BLYP run on thallium arsenic selenide (Tl3AsSe3) (R3m, No. 160) (remark: it relaxed far from the starting structure) finished: theoretical band gap = 1.2 eV; vs observed: band gap = 1.3 eV
HISS run on cesium tin iodide (CsSnI3) (Pnma, No. 62), using the r2SCAN-rVV10 relaxed structure (remark: it relaxed far from the starting structure) finished: theoretical band gap = 1.2 eV
HSE06 with spin-orbit coupling run on zirconium nickel tin half-Heusler, with r2SCAN cell and atomic positions finished: theoretical band gap = 0.6 eV; vs observed: band gap = 0.46 eV (activation of high-temperature resistivity)
optB86b-vdW run on NiSO4 (Cmcm) finished: theoretical band gap = 1.1 eV
PBEsol with ACBN0's U's run on B2 cesium chloride, using the r2SCAN-rVV10 relaxed structure finished: theoretical band gap = 7.2 eV; vs observed: band gap = 8.3 eV
HSE06 hybrid DFT run on spinel CdFe2O4 (Fd-3m), on the r2SCAN+U structure finished: theoretical band gap = 3.4 eV; vs observed: band gap = 2.3 eV
vdW-DF-cx run on Rb4Ge(P2Se6)2 (Pca21, No. 29) finished: theoretical band gap = 1.2 eV; vs observed: Rb4Ge(P2Se6)2 (orthorhombic): band gap = 2.0 eV
HSE06, corrected for spin-orbit coupling run on Rb2In2(Te4O10)(TeO3)2 (P-1, No. 2) finished: theoretical band gap = 4.4 eV